Computed values

Task: estimate the MACE-MPA-0 (machine-learned potential) result for MgY3C (space group Pm-3m) (on the lattice of MgY3O) (remark: without LO-TO splitting).
Answer: highest zone-center phonon 289 cm⁻¹

Q: What does HSE03 give for CoCuSn4 (space group P4/mmm) (remark: without LO-TO splitting)?
A: The highest zone-center phonon is 186 cm⁻¹.

Task: estimate the BEEF-vdW result for MoNi5 (space group P-62m) (remark: without LO-TO splitting).
Answer: highest zone-center phonon 278 cm⁻¹

Task: estimate the HISS result for CoN (space group F-43m) (at 6 GPa) (remark: without LO-TO splitting).
Answer: highest zone-center phonon 714 cm⁻¹

Q: What does HISS give for L12-ordered Au3Cu (+1.2% shear strain between [110] and [001]) (remark: without LO-TO splitting)?
A: The highest zone-center phonon is 158 cm⁻¹.

Experiment gives unstrained FeCr2S4 (cubic spinel, Fd-3m) a highest zone-centre phonon of 380 cm⁻¹ (single crystal, FIR reflectivity).
Task: estimate the PBEsol result for FeCr2S4 (space group C2/m) (-0.8% biaxial strain in the (001) plane) (remark: without LO-TO splitting).
Answer: highest zone-center phonon 454 cm⁻¹

Q: What does r2SCAN give for Pb5SnTe6 (space group C2/m) (remark: without LO-TO splitting)?
A: The highest zone-center phonon is 107 cm⁻¹.

Task: estimate the HSE03 result for Sc4PSe3 (space group Pm-3m) (-2% biaxial strain in the (111) plane) (remark: without LO-TO splitting).
Answer: highest zone-center phonon 305 cm⁻¹

Q: What does r2SCAN give for Ca2CuO2Cl (space group R-3m) (remark: without LO-TO splitting)?
A: The highest zone-center phonon is 650 cm⁻¹.

Q: What does HSE06 give for NbTiMo4 (space group Cmmm) (remark: without LO-TO splitting)?
A: The highest zone-center phonon is 284 cm⁻¹.

Q: What does PBEsol give for Ta2GaC MAX phase (space group P63/mmc) (remark: without LO-TO splitting)?
A: The highest zone-center phonon is 686 cm⁻¹.

Task: estimate the r2SCAN result for pyrite-type GeN2 (space group Pa-3) (remark: without LO-TO splitting).
Answer: highest zone-center phonon 984 cm⁻¹